Simulation summary

Ti3Sn (space group Cmcm), (001) surface, 7.0 Å film by DFT-PBEsol → electron work function 4.30 eV
CrMoN$_{4}$W$_{2}$ (space group #8), (010) facet, 4.2 Å thick by DFT-r2SCAN (remark: doubtful) → electron work function 4.41 eV
Ga$_{2}$Y (space group #191), (11$\bar{2}$0) facet, 8.5 Å thick by DFT-r2SCAN → electron work function 4.41 eV
VO$_{2}$ (vanadium(IV) oxide), (100) film, thickness ≈ 11 Å, S substituted for the outermost O by vdW-DF-cx → electron work function 5.86 eV
Al$_{4}$Co$_{3}$Ru (space group #123), (110) facet, 8.1 Å thick by DFT-PBEsol → electron work function 4.91 eV
NiAl$_{3}$ (nickel trialuminide) (space group #166), (11$\bar{2}$0) facet, 4.2 Å thick by vdW-DF-cx → electron work function 4.22 eV
Pb3S2Se (space group P-3m1), (11-20) surface, 6.3 Å film by DFT-HSE06 (remark: doubtful) → electron work function 4.40 eV
Mo$_{2}$W$_{3}$ (space group #69), (010) facet, 8.9 Å thick by DFT-PBEsol → electron work function 4.89 eV
ScZr3Si4 (space group Imm2), (100) surface, 5.7 Å film by DFT-PBE → electron work function 3.90 eV
AlAs$_{2}$In$_{2}$Sb (space group #44), (010) facet, 6.5 Å thick by PBE+D3 (remark: doubtful) → electron work function 4.52 eV
HfNbCrN3 (space group P3m1), (11-20) surface, 7.9 Å film by DFT-PBE (remark: doubtful) → electron work function 3.53 eV
In$_{2}$Ni$_{3}$Sb$_{2}$ (space group #12), (001) facet, 14.9 Å thick by DFT-PBEsol → electron work function 3.95 eV
SnSe$_{2}$ (stannic selenide) (space group #180), (11$\bar{2}$0) facet, 10.0 Å thick by DFT-PBE → electron work function 5.14 eV [experiment: SnSe2 (1T (CdI2-type), P-3m1): work function = 5.35 eV (film, (001) face, UPS)]
IrIn2 (space group Fddd), (010) surface, 10.0 Å film by DFT-PBE → electron work function 4.25 eV
B$_{2}$Nb$_{3}$ (space group #127), (100) facet, 12.3 Å thick by DFT-PBE → electron work function 3.45 eV [experiment: B2Nb3 (P4/mbm): work function = 3.3 eV (thermionic emission)]
Ti2InN3 (space group P-3m1), (10-10) surface, 10.6 Å film by DFT-PBE → electron work function 3.65 eV
NbP$_{2}$Ta (space group #7), (010) facet, 18.7 Å thick by RPBE → electron work function 3.73 eV
Al$_{2}$Mo (space group #65), (010) facet, 18.2 Å thick by DFT-r2SCAN → electron work function 4.32 eV
Co$_{2}$GeSi (space group #4), (001) facet, 13.5 Å thick by DFT-PBEsol → electron work function 4.57 eV
CoPd (space group Pmmn), (100) surface, 4.0 Å film by DFT-PBEsol → electron work function 4.66 eV
heazlewoodite (trinickel disulphide), (10$\bar{1}$1) facet, 4.1 Å thick by DFT-PBE → electron work function 4.66 eV
TaS$_{2}$ (tantalum disulphide), In dopant on a Ta site in a sheet, 25% In substitution by DFT (LDA) (remark: doubtful: differences from other cells or methods may come from unequal k-meshes, smearings or other settings) → electron work function 5.44 eV
ScSn$_{3}$ (space group #194), (0001) facet, 8.4 Å thick by DFT (LDA) → electron work function 4.26 eV
HfN$_{2}$Zr (space group #187), (11$\bar{2}$0) facet, 4.8 Å thick by DFT-r2SCAN → electron work function 3.79 eV